Calculated properties

Task: estimate the rSCAN result for Ba2ZnAu in No. 156 (remark: doubtful).
Answer: mean Fermi velocity 2.434 10⁵ m/s

Task: estimate the GGA-PBEsol result for dolomite-type BaB2SnO6 (-0.5% (0001) biaxial strain).
Answer: energy relative to the unstrained cell 0.373 meV/atom and mean in-plane stress, positive in tension -0.926 GPa

Task: estimate the r²SCAN+SOC result for TiPd3 in No. 139.
Answer: volume 14.8 Å³ per atom
As measured, TiPd3 (Pm-3m) has a volume of 13.94 Å³/atom (diffraction).

Q: What does LDA give for I in P2/c (+1% biaxial strain in the (001) plane) (remark: without LO-TO splitting)?
A: The highest zone-center phonon is 153 cm⁻¹.
When unstrained I (Cmce) is measured, the highest zone-centre phonon is 189.7 cm⁻¹ (Raman spectroscopy).

Q: What does r²SCAN give for Mg2Sc6C in No. 225?
A: The volume is 22.0 Å³ per atom.

Q: What does LAK give for LaSn in No. 63?
A: The calculated band gap is 0.00 eV.

Task: estimate the GGA-PBEsol result for ordered Ta2Si0.75Ge0.25 in No. 89.
Answer: elastic constant C33 324.1 GPa, elastic constant C44 135.2 GPa, Poisson's ratio (Hill average) 0.288, longitudinal speed of sound in a polycrystal 5.178 km/s, transverse speed of sound in a polycrystal 2.827 km/s and elastic Debye temperature 372.6 K

Q: What does r²SCAN give for ordered Ba0.5Sr0.5CaSi0.75Ge0.25 in No. 107?
A: The formation energy is -0.56 eV per atom.

Q: What does GGA-PBEsol give for Fe8B3C in No. 89?
A: The formation energy is -0.23 eV per atom.

Q: What does PBEsol+DMFT give for SrLaRu2Ge2 in No. 99?
A: The largest lasting moment of a d shell in the paramagnet is 0.084 μB, the largest instantaneous moment of a d shell is 1.459 μB and the mass enhancement of the quasiparticles is 1.058.

Q: What does SOGGA11 give for PbHgSe2 in No. 156?
A: The bulk modulus is 24 GPa.

Task: estimate the HSE result for Fr2NaGaF6 in Fm-3m (on the lattice of Fr2NaInF6).
Answer: mean distance to the nearest neighbour 2.261 Å and mean distance from the Ga site to its 6 nearest neighbours 1.931 Å

Task: estimate the RPA@r²SCAN result for Mo2P3 in No. 187.
Answer: formation energy -0.55 eV per atom

Task: estimate the r²SCAN result for CrMo2Pd6Zn3 in No. 65 (remark: not the ground state).
Answer: magnetic moment 0.31 μB per atom

Q: What does r²SCAN+D4 give for Ca2OBrI in No. 12?
A: The volume is 27.9 Å³ per atom.

Task: estimate the TPSS result for BaSbAsO6 in No. 149 (16 GPa).
Answer: volume 13.2 Å³ per atom